Simulation summary

Within DFT-r2SCAN, Cd₄Te₃Se (Cm) is found to have a volume per atom of 33.6 Å3/atom.
Pt4Cu3Al3 (P3m1) was studied in HLE17, where its density of states N(E) averaged over approximately EF ± 0.4 eV equals 0.312 states/eV per atom.
GdSi (Pnma) was studied in DFT-r2SCAN, where its volume per atom equals 22.3 Å3/atom. Experimentally, it has a volume of 22.12 Å³/atom (diffraction).
Within DFT-r2SCAN, Cd₅SSeTe₃ (P1) is found to have a lattice parameter a of 4.479 Å, a unit-cell parameter b of 6.295 Å and a unit-cell parameter c of 11.89 Å.